In the lab, PbTiO3 (P4mm) shows a volume of 12.66 Å³/atom (90 K, diffraction). When tetragonal lead titanate is calculated with SCAN (remark: doubtful: it relaxed to a cell whose proportions differ from the given one's by over 8%), the atomic volume is 13 A^3/atom.
We ran PET-MAD-S 1.6 (machine-learned potential) on rhombohedral GaO6Sc3 (R3, No. 146) ((11-20)-plane biaxial strain: -1.5%) and found that its atomic volume is 11 A^3/atom.
We ran PBE+U on orthorhombic CrHgO2 (Pnma, No. 62) and found that its atomic volume is 14 A^3/atom.
When W4S7Se (P3m1) (+1% biaxial strain in the (0001) plane) is calculated with PET-MAD-S 1.6+D3(BJ) (machine-learned potential), the atomic volume is 19 A^3/atom.
We ran PBE+D3(BJ) on monoclinic Mo2Te8VW (Pm, No. 6) ((001)-plane biaxial strain: +1.2%) and found that its atomic volume is 24 A^3/atom.
We ran PET-OMat-S (machine-learned potential) on monoclinic GeSi3Ti3V (Pm, No. 6) and found that its atomic volume is 15 A^3/atom.
We ran WC on AgCuNiSn (F-43m) and found that its atomic volume is 15 A^3/atom.
When cubic ordered Cs0.25Rb0.75H (Pm-3m, No. 221) (uniaxially strained by +0.75% along [110]) is calculated with GGA-PBEsol, the atomic volume is 28 A^3/atom.
We ran PET-OMat-S (machine-learned potential) on tetragonal ordered Sr0.5Ca0.5TiO3 (P4/mmm, No. 123) (at 2.5 GPa) and found that its atomic volume is 12 A^3/atom.
We ran MACE-MPA-0 (machine-learned potential) on trigonal ordered Mg0.5Cd0.5S0.5Se0.5 (P3m1, No. 156) and found that its atomic volume is 27 A^3/atom.
We ran PET-OMAD-S (machine-learned potential) on ZrTiN2 (R-3m) and found that its atomic volume is 11 A^3/atom.
We ran GGA-PBEsol on trigonal C4HfNbSi2 (P3m1, No. 156) (uniaxially strained by +1.5% along [0001]) and found that its atomic volume is 13 A^3/atom.
We ran GGA-PBE on orthorhombic CrMoO9Te (Amm2, No. 38) and found that its atomic volume is 14 A^3/atom.
When tetragonal V2H (divanadium hydride) (I41/amd, No. 141) ((100)-plane biaxial strain: +2%) is calculated with GGA-PBE, the atomic volume is 10 A^3/atom.
We ran GGA-PBEsol on tetragonal CdFeMg2O4 (P4/mmm, No. 123) (at 7.5 GPa) and found that its atomic volume is 11 A^3/atom.
We ran GGA-PBEsol on orthorhombic PbV2O6 (lead metavanadate) (Pnma, No. 62) and found that its atomic volume is 12 A^3/atom.